First-principles data

In₃GaAl₂Sb₅P [Cm, monoclinic] | PBEsol | onset of strong absorption (10 per μm) 1.395 eV | reflectance at 589 nm 42.14 % | refractive index at 589 nm 4.040 | extinction coefficient at 589 nm 1.590 | refractive index at 193 nm 0.724 | extinction coefficient at 193 nm 2.155
p-chloranil (C₆Cl₄O₂), biaxial ε_∥ = +0.75%, (001) plane | rVV10 | volume 16.4 Å³ per atom; vs experiment: unstrained C6Cl4O2 (P21/c): volume = 17.01 Å³/atom (100 K, diffraction)
WNi₅Al₄ [P4/mmm, tetragonal], biaxial ε_∥ = -3%, (001) plane | r2SCAN | volume 11.8 Å³ per atom
ZnAl₂O₄ spinel, uniaxial strain ε = -0.5% along [110] | rigid-ion Morse (force field) | energy relative to the unstrained cell 0.177 meV/atom | uniaxial stress, positive in tension -1.228 GPa